First-principles data

Pb₂Sr₂O₃S (space group Fmm2) (-0.8% biaxial strain in the (001) plane) was studied in DFT (PBEsol), where its theoretical band gap equals 0.6 eV. Within DFT (PBEsol), Na2GeO3 (space group Cmc21) (at 20 GPa) is found to have a mh* (harmonic average over directions) of 1.114 m_e. ZnHg₂Se₃ (space group I4̄m2) was studied in PET-OMat-S+D3(BJ) (machine-learned potential) (remark: without LO-TO splitting), where its highest Γ-point phonon frequency equals 199 1/cm. BaLu2Ta (space group P-6m2) was studied in DFT (PBE) (remark: doubtful: it includes the strain energy of another functional's geometry), where its ΔEf equals 0.5 eV per atom. InTiN₂ (space group C2/m) was studied in MACE-MPA-0 (machine-learned potential), where its lowest optical-branch frequency at the BZ center (negative for an imaginary mode) equals 88.69 1/cm. CrAsO4 (space group Cmcm) was studied in r2SCAN meta-GGA (remark: not the ground state), where its cell volume per atom equals 11 Å³ per atom. Within r2SCAN meta-GGA, Ag4SeTe (space group Pc) (at 0.5 GPa) (remark: doubtful: the k-points may have missed a band edge, or a crossing of bands) is found to have a theoretical band gap of 0.1 eV. Within PBE+U, Al₁₀FeLiO₁₇ (space group R3m) is found to have a maximum local spin moment of 4.270 μ_B. V₆CN₅ (space group P2/m) was studied in SCAN (remark: doubtful: it includes the strain energy of another functional's geometry), where its ΔEf equals -1.1 eV per atom. Measurements on In0.5Ga0.5N (alloy, wurtzite, P63mc) find a band gap of 1.75 eV (film, 295 K, optical absorption). ordered In₀.₅Ga₀.₅N (space group P6̄m2) was studied in HSE06 hybrid DFT, where its theoretical band gap equals 1.0 eV. As measured, HgS (P3221) has a bulk modulus of 19.4 GPa (powder, high-pressure X-ray diffraction to 20 GPa). wurtzite HgS (space group P6₃mc) (on the lattice of CdS) was studied in DFT (PBEsol), where its bulk modulus B equals 71 GPa. Within PET-MAD-S 1.6 (machine-learned potential), PbGe2Se3 (space group P-3m1) is found to have a C44 of 48.07 GPa, a VRH Poisson's ratio of 0.256, a longitudinal sound speed in the polycrystalline material of 3.865 km s⁻¹, a S-wave velocity of the polycrystalline material of 2.215 km s⁻¹ and a θD from elastic constants of 251.3 K. Within HSE06 hybrid DFT, a 2D form of Pt₃S₃Te₂Se (-1% biaxial strain in its plane) (remark: doubtful) is found to have a conduction band minimum below the vacuum level of 3.7 eV. Within DFT (PBE), MnTiBa₂O₆ (space group Fm3̄m) (remark: not the ground state) is found to have a magnetization M of 0.3 μB per atom. BaLaBiCl8 (space group C2) (+2% uniaxial strain along [010], other dimensions held) was studied in DFT (PBEsol), where its mh* (harmonic average over directions) equals 1.671 m_e, its strain-induced change in total energy equals 2.301 meV/atom and its uniaxial stress σ (positive in tension) equals 1.556 GPa. Within DFT (PBE), ordered Ge₀.₅Si₀.₅O₂ (space group Cc) (-1.6% biaxial strain in the (001) plane) is found to have a me* of 0.56 m_e. Experimentally, TiPbO3 (P4mm) has a volume of 12.63 Å³/atom (diffraction). Within r2SCAN meta-GGA, cubic perovskite TiPbO₃ is found to have a cell volume per atom of 12 Å³ per atom. B4NP2As (space group Amm2) (at 12 GPa) was studied in DFT (PBE), where its cell volume per atom equals 10 Å³ per atom. AgZr₃ (space group Pm3̄m) was studied in DFT (PBEsol), where its lowest optical-branch frequency at the BZ center (negative for an imaginary mode) equals 107.1 1/cm. Ti₂WNbO₈ (space group P2/m) (+1% biaxial strain in the (010) plane) was studied in RPBE, where its mean density of states in a window of roughly ±0.4 eV centred on EF equals 0.478 states/eV per atom. Within r2SCAN meta-GGA, Zn5STe4 (space group R3m) is found to have a mh* (harmonic average over directions) of 0.256 m_e. HgCuNaTe₂ (space group P4̄m2) was studied in DFT (PBEsol), where its cell volume per atom equals 28 Å³ per atom. Within PBE+D3(BJ), Al2SeS (space group P-6m2) (+4.5% biaxial strain in the (0001) plane) is found to have an εzz (z normal to the (0001) plane) of -2.559 %. CuSbBr2I2 (space group P2/m) (at 1.5 GPa) was studied in LDA+U (remark: doubtful), where its mh* (harmonic average over directions) equals 0.598 m_e.